First-principles data

tetragonal NbAs (niobium arsenide) (P4/nmm)
functional: HISS
theoretical energy band gap: 0.00 eV
lab value: NbAs (I41md): band gap = 0 eV (metallic, no gap)